PBEsol run on ZrTi5C2N2 (#5) finished: atomic volume = 11.9 Å³/atom
PBEsol run on baddeleyite-type TiO2, -1.5% (010) biaxial strain finished: atomic volume = 9.4 Å³/atom [measured: unstrained TiO2 (P21/c): volume 8.68 Å³/atom (diffraction)]
SevenNet-l3i5 (machine-learned potential) run on AlGaO3 (#161) finished: atomic volume = 9.4 Å³/atom
PBE run on VW4Si10 (I4/mmm) finished: atomic volume = 13.5 Å³/atom